Calculations on α-samarium metaborate with PBE0 yield a maximum site-projected spin moment of 4.895 μ_B. Calculations on SnSi5C6 (R3) (+1.6% biaxial strain in the (0001) plane, other dimensions held) with PBEsol yield a hole effective mass m_h* harmonically averaged over directions of 0.592 mₑ, an E_strained − E_unstrained of 9.440 meV per atom and a mean in-plane stress σ_∥ (positive = tensile) of 8.264 GPa. When unstrained ZnS (P63mc) is measured, the volume is 19.81 Å³/atom (diffraction). With MS2, we obtain for 2H-zinc sulphide ([0001] axis strained uniaxially by -0.5%) a cell volume per atom of 19.5 A^3/atom. Measurements on BaZr0.5Sn0.5O3 (alloy, Pm-3m) find a band gap of 4.2 eV (UV-vis diffuse reflectance at room temperature). Calculations on Ba2ZrSnO6 (P4/mmm) with HSE06@PBE yield a calculated energy gap of 3.99 eV. With r²SCAN0, we obtain for VF2 (P42/mnm) (+1% biaxial strain in the (001) plane, other dimensions held) a calculated energy gap of 4.26 eV. Experimentally, RuAl (Pm-3m) has a bulk modulus of 208 GPa. With r²SCAN+rVV10, we obtain for B2 ruthenium aluminide (Pm-3m) an incompressibility of 229 GPa. With PET-MAD-S 1.6 (machine-learned potential), we obtain for W3Ag2 (Fmmm) ((100) plane strained biaxially by +2.4%) an E_strained − E_unstrained of 13.66 meV per atom and a mean in-plane stress σ_∥ (positive = tensile) of 5.405 GPa. With BLYP, we obtain for Ba2TiSnO6 (P4/mmm) ((001) plane strained biaxially by -1%) a calculated energy gap of 0.95 eV. Measurements on ZrO2 (Pca21) find a volume of 11.28 Å³/atom (diffraction). With PET-MAD-S 1.6 (machine-learned potential), we obtain for polar orthorhombic zirconium dioxide a cell volume per atom of 11.4 A^3/atom. Measurements on Hf5Si3 (P63/mcm) find a formation enthalpy of -133.5 kcal/mol (298 K). With r²SCAN, we obtain for Hf5Si3 (P63/mcm) (remark: doubtful: it includes the strain energy of another functional's geometry) an enthalpy of formation of -0.78 eV/atom. Calculations on MnFePt6 (P4/mmm) ([110] axis strained uniaxially by +1%) with r²SCAN yield a unit-cell edge length a of 3.914 Å, a length of lattice vector c of 7.788 Å, a volumetric mass density of 17.84 g/cc, an average nearest-neighbor distance of 2.742 Å, a minimum first-shell distance around Pt of 2.739 Å and a maximum distance from Pt to its first-shell neighbors of 2.782 Å. With PBE, we obtain for Zr2Ni21B6 (Fm-3m) an enthalpy of formation of -0.38 eV/atom. With PBE, we obtain for PbCdS2 (P3m1) (under 1 GPa) a cell volume per atom of 30.0 A^3/atom. With rigid-ion Morse (force field), we obtain for SnSiO4 (Cmmm) (-0.75% biaxial strain in the (001) plane) a cell volume per atom of 10.0 A^3/atom. Calculations on AgLiTaNbO6 (R3) with SevenNet-l3i5 (machine-learned potential) yield an incompressibility of 99 GPa. With LDA, we obtain for InGaAlP3 (P3m1) a calculated energy gap of 0.95 eV. Experimentally, FeSi (P213) has a highest zone-centre phonon of 454 cm⁻¹ (cubic B20, single crystal, 4 K, far-infrared reflectivity). Calculations on ε-FeSi (P213) with r²SCAN (remark: without LO-TO splitting) yield a highest optical phonon frequency at Γ of 489 cm^-1. With HSE06, we obtain for an isolated sheet of VCrCl6 (remark: doubtful: the run may have ended in a false, metastable or unconverged electronic or spin state) a calculated energy gap of 0.00 eV. Calculations on Al3O4 (Imma) with MACE-MPA-0 (machine-learned potential) (remark: doubtful: it relaxed to a cell whose proportions differ from the given one's by over 8%) yield an arithmetic mean of the Voigt and Reuss shear moduli of 51.05 GPa, an aggregate Young's modulus Y (VRH) of 138.8 GPa, a ν_H of 0.360, a speed of sound (longitudinal, polycrystalline) of 8.085 km s⁻¹, a transverse acoustic velocity v_T in polycrystalline form of 3.783 km s⁻¹ and an elastic-constant Debye temperature T_D of 595.8 K. Calculations on LiLaVO4 (P4/nmm) with PBE+U yield a cell volume per atom of 12.6 A^3/atom. With PET-OMAD-S (machine-learned potential), we obtain for AgAl3 (P4/mmm) ((001) plane strained biaxially by -1%) a cell volume per atom of 15.9 A^3/atom. With PBEsol+D3(BJ), we obtain for AlBP2 (P-4m2) a calculated energy gap of 0.42 eV. Calculations on an isolated sheet of Sb2Se2Te with HSE06@PBE yield a calculated energy gap of 1.26 eV. Calculations on AlB3N4 (Imm2) with PBE+D3(BJ) yield a maximum distance from B to its first-shell neighbors of 1.569 Å.